## TiO2 [P-31m]
r²SCAN results
E$_f$: -3.3 eV per atom
lab value: TiO2 (TiO2 type): formation enthalpy -945 kJ/mol

## Ti$_6$Ni$_{17}$Ge$_7$ [#107]
r²SCAN results
E$_f$: -0.5 eV per atom

## RbKAl2Ta2O6F6 [Imm2]
r²SCAN results
E$_f$: -3.4 eV per atom

## K$_2$CoCr$_4$O$_{14}$·2H$_2$O [#2]
r²SCAN+U results
E$_f$: -1.6 eV per atom

## In$_{12}$SnSi$_{11}$Se$_{36}$ [#156]
HSE06+D3 results
E$_f$: -0.6 eV per atom

## orthorhombic LaFeO3 [Pnma]
r²SCAN results
E$_f$: -2.8 eV per atom
lab value: formation enthalpy -1374 kJ/mol (298 K)

## LiSr2(SO4)2(OH) [P1]
GGA-PBEsol results
E$_f$: -2.2 eV per atom

## TiNbReHg [#129]
r²SCAN results
E$_f$: -0.2 eV per atom

## Zr$_{13}$Pd$_{11}$Cu$_2$Pb$_{13}$ [#146]
r²SCAN results
E$_f$: -0.6 eV per atom

## NbMoInB$_2$ [#59]
r²SCAN+rVV10 results
E$_f$: -0.5 eV per atom

## YNb3Se6 [P6322]
r²SCAN results
E$_f$: -1.3 eV per atom

## BaLaZr$_3$Os$_2$SnS [#129]
GGA-PBEsol results
E$_f$: -0.9 eV per atom

## Nb$_7$VO$_{20}$ [#71], non-spin-polarized
r²SCAN results
E$_f$: -2.8 eV per atom

## VO [#12]
r²SCAN+U results
E$_f$: -2.0 eV per atom
lab value: VO (face-centred cubic, Fm-3m): formation enthalpy -431.8 kJ/mol (298 K)

## NdTaO$_4$ [#14]
r²SCAN results
E$_f$: -3.5 eV per atom

## La$_3$B$_3$N [#160]
r²SCAN results
E$_f$: -0.7 eV per atom

## Bi2Cr5O18 [P1]
r²SCAN+rVV10 results
E$_f$: -1.7 eV per atom

## MgZn$_2$Cl$_6$ [#15]
r²SCAN+rVV10 results
E$_f$: -1.7 eV per atom

## HfAl$_4$C$_4$ [#164]
HSE06 results
E$_f$: -0.4 eV per atom

## PrC12Br2 [Cmme, no. 67]
r²SCAN+rVV10 results
E$_f$: -0.4 eV per atom

## calcium-intercalated graphite (CaC$_6$)
r²SCAN+rVV10 results
E$_f$: -0.1 eV per atom

## Mg$_2$CoGa [#194]
r²SCAN+rVV10 results
E$_f$: 0.0 eV per atom

## La$_2$N$_2$S [#15]
r²SCAN results
E$_f$: -1.8 eV per atom

## MgRe2N4 [Pnnm]
r²SCAN+rVV10 results
E$_f$: -0.6 eV per atom